PBEsol gives NbTa2Mo5 [I4/mmm] (remark: without LO-TO splitting) a top zone-centre optical mode of 262 cm-1. PBEsol predicts that Sr2HfPtO6 [C2/m] (+1.5% biaxial strain in the (001) plane) has a theoretical bandgap of 1.72 eV. PET-OMat-S (machine-learned potential) predicts that tetragonal SiS2 [I-42d] (+1% uniaxial strain along [100]) (remark: without LO-TO splitting) has a top zone-centre optical mode of 528 cm-1. Measurements on unstrained SiS2 (bulk chain structure of edge-sharing tetrahedra, Ibam) find a highest zone-centre phonon of 630 cm⁻¹ (Raman). r²SCAN predicts that rhombohedral ScZn$_{2}$SbS$_{6}$ [R3] has a ρ of 4.060 g/cm³, an avg. NN distance r$_{NN}$ of 2.440 Å, an a-axis lattice constant of 6.354 Å, a unit-cell parameter c of 17.19 Å and a mean interatomic distance between sulfur and its 3 nearest neighbouring atoms of 2.508 Å. PBEsol predicts that orthorhombic Ti$_{3}$MoN$_{2}$ [Imma] (remark: without LO-TO splitting) has a top zone-centre optical mode of 681 cm-1. PET-OMat-S (machine-learned potential) gives triclinic In$_{5}$SnSb$_{3}$Te [P1] (-3.6% [010] uniaxial strain) (remark: without LO-TO splitting) a top zone-centre optical mode of 178 cm-1. MS2 predicts that tetragonal AlB$_{2}$N$_{2}$P [I-4m2] (+1.5% [001] uniaxial strain) has a strain energy of 2.168 meV per atom and a uniaxial stress (tension positive) of 5.191 GPa. r²SCAN predicts that trigonal CaLaAuCu [P3m1] has a density of states within about 0.2 eV of the Fermi energy of 0.885 states/eV per atom, an average Fermi velocity of 2.979 10⁵ m/s, a directionally averaged bare plasma frequency of 3.428 eV, a bare in-plane plasma frequency ω$_{p}$,ab of 3.324 eV, an unscreened plasma frequency along c of 3.627 eV and a direction-averaged ρλ of 16.11 10⁻¹⁶ Ω m².